DFT results

Compound  Symmetry  Case  Theory  Remark  V/N [Å³/atom]  experiment
Mo6Al7  R-3m  -  PET-OMAD-S (machine-learned potential)  -  14.6  -
Ir2Bi5O12  C2/m  -  SevenNet-0 (machine-learned potential)  -  14.9  -
Fe3NiS6  R-3  -  GGA-PBEsol  -  14.1  -
carbon diselenide  Pbcn  -  BEEF-vdW  -  38.1  -
CoPd5Si3  I-4m2  -  DFT-LDA  -  14.2  -
Si5CSn4  R3m  -1% biaxial strain in the (11-20) plane  GGA-PBEsol  -  23.0  -
C7H5NS5  P-1  -  r2SCAN+D4  -  13.8  -
ZrTaFe2Ir2Ga2  P-4m2  -  rMS-RPBEl  -  14.5  -
Ba2SO  Cc  -  SevenNet-l3i5 (machine-learned potential)  -  29.8  -
TlGeP  P3m1  -  r²SCAN  -  26.0  -
Cd4Zn4Se7Te  Pmm2  -  Stillinger-Weber (force field)  -  25.8  -
Ti2Cr  I4/mmm  -3% biaxial strain in the (001) plane  MACE-MPA-0 (machine-learned potential)  -  14.3  -
Sc2Ni3Cu3  R32  -  GGA-PBEsol  -  13.2  -
TcPt3O6  Cmmm  +3% biaxial strain in the (010) plane  PET-MAD-S 1.6 (machine-learned potential)  doubtful: it relaxed to a cell whose proportions differ from the given one's by over 8%  11.7  -
Y2NiZnO6  R-3  -  GGA-PBEsol  -  10.6  -
Mn5Pt  Cmmm  -  GGA-PBEsol  -  11.7  -
FeCo4Pd  P3m1  -  r²SCAN  -  11.8  -
In3PAsSb  Pm  -1.2% uniaxial strain along [100]  r²SCAN  -  29.5  -
Fe6Si3N2  R-3m  at 6 GPa  GGA-PBEsol  -  11.1  -
TiTaNbN3  P3m1  at 6 GPa  GGA-PBEsol  -  9.9  -
silicon carbide  P3m1  +2% biaxial strain in the (11-20) plane  GFN1-xTB (tight binding)  -  11.6  unstrained SiC (24-layer polytype, R3m): volume 10.37 Å³/atom (diffraction)
CoPtNi6  P-6m2  -  PET-OMat-S (machine-learned potential)  -  11.5  -
LaKSeTe  R3m  -  r²SCAN  -  35.7  -
Ca2ZrSnPN3  Pm  -  r²SCAN  -  16.0  -